First-principles data

Within r2SCAN, Ni₅Te₄ (I4/m) is found to have a shear modulus of 24 GPa and a Young's modulus of 66 GPa.
Within r2SCAN, Tl2Sb2O(PO4)2 (C2/c) is found to have a density of 5.18 g/cm³ and a cohesive energy of 4.59 eV/atom.
Cs₃YBi₂ (Ibam) was studied in r2SCAN, where its calculated band gap equals 0.76 eV.
BaMo₂O₆ (Fm3̄m) (spin-orbit: if heavy) was studied in phonons alone in r2SCAN, at 300 K, where its phonon-limited resistivity at 300 K in r2SCAN, with any correction for spin-orbit coupling equals 9.89 μΩ cm and its mean free path of electrons at 300 K in r2SCAN, with any correction for spin-orbit coupling equals 15.1 nm.
Within r2SCAN, the (100) face of RbAg₂Au₃ (Cmmm) is found to have a surface energy of 0.71 J/m2.
Within r2SCAN, MnPt5 (Cmmm) (remark: the magnetic order is undecided) is found to have a largest atomic moment of 4.10 μB, a magnetisation of 0.66 T, a size of the spin polarisation at Fermi level of 23 % and a lead of parallel spins over the best other order of 3 meV per magnetic atom.
Zr₃RuC (P4/mmm) was studied in PBEsol, where its volume equals 16.5 Å³/atom.
Within HSE06, Zr3TiO8 (I-42m) is found to have a volume of 11.0 Å³/atom.
AlSb (Pm3̄n) was studied in r2SCAN, where its shear modulus equals 18 GPa and its Young's modulus equals 48 GPa. In experiments on AlSb (F-43m), the Young's modulus is 83 GPa (polycrystal, 298 K). In experiments on AlSb (zincblende, F-43m), the shear modulus is 31.1 GPa (isotropic polycrystal average).
Within HSE06, Al₂Ge₃O₉ (Cm) is found to have a net moment of 0.00 μB/atom.
Within r2SCAN+DMFT at 600 K with no U on the anions and a fixed double counting, LiFeAs (P4/nmm) (double counting: fixed, bands: r2scan, kelvin: 600, wavelength: 5000) is found to have a paramagnet's gap in DMFT's optics of 0.0 eV, a reflectance at 5000 nm by DMFT of 67 %, an absorption coefficient at 5000 nm by DMFT of 15.0 per μm, a weight of the conductivity under 0.5 eV by DMFT, as a share of the bands' of 84 %, a solar absorptance of a flat surface by DMFT of 55 % and a daylight transmittance of a metal's 10 nm film by DMFT of 45 %.
Ta₃W₄B₂ (Cmmm) was studied in r2SCAN, where its shear modulus equals 166 GPa and its Young's modulus equals 420 GPa.
Within r2SCAN, TmTa₅B₁₂ (R3̄m) (remark: 4f moments left out) is found to have a net moment of 0.00 μB/atom.
The (112̄0) face of TaAu₂ (P6/mmm) was studied in r2SCAN+rVV10, where its surface energy equals 2.23 J/m2.
The (112) face of ZrNb₁₂N (I4/mmm) was studied in r2SCAN, where its surface energy equals 2.30 J/m2.
Sc₃Bi₂Se (Fddd) was studied in r2SCAN, where its density equals 7.05 g/cm³, its energy above competing phases equals 47 meV/atom, its cohesive energy equals 4.33 eV/atom and its states at Fermi level equals 0.44 per eV per atom.
Within r2SCAN+rVV10, the (112̄0) face of Ag₃CdIn₄ (R3̄m) is found to have a work function of 4.11 eV.
Within r2SCAN, Be₃CoSe₄ (P4̄3m) is found to have a bulk modulus of 75 GPa.
Within AMSET without the carriers' screening of phonons (r2SCAN's bands fitted to HSE06's, with spin-orbit coupling), Nb3Sb2Te5 (I-43m) (temperature: 600, bands: hse06, carriers: holes, doping: 19) is found to have a mobility of holes at 600 K by AMSET of 54 cm²/(V s), a mobility of holes at 600 K by AMSET along the second-best axis of 54 cm²/(V s), a share of polar phonons in the pure crystal's scattering of holes at 600 K of 87 %, a rate at which polar phonons scatter holes in the pure crystal at 600 K of 19.0 per ps, a mobility with 10¹⁹ holes per cm³ at 600 K by AMSET of 42 cm²/(V s) and a conductivity with 10¹⁹ holes per cm³ at 600 K by AMSET of 67 S/cm.
Tl₂InGaTe₄ (I4̄2m) was studied in HSE06, where its calculated least direct gap equals 1.02 eV. In the lab, Tl2InGaTe4 (alloy, I4/mcm) shows a band gap of 0.88 eV (photocurrent spectrum).
Within r2SCAN+rVV10, Sb₄Se₅S (P2₁/m) is found to have a shear modulus of 14 GPa and a Young's modulus of 35 GPa.
ZnO (P42/mnm) was studied in r2SCAN+rVV10, where its bulk modulus equals 140 GPa. As measured, ZnO (hexagonal, P63mc) has a bulk modulus of 143 GPa (polycrystal, 293 K).
MgAgSb (F-43m) was studied in r2SCAN, where its energy of formation equals -0.27 eV/atom.
KLiZn₂As₂ (P3̄m1) was studied in r2SCAN+rVV10, where its energy of formation equals -0.57 eV/atom.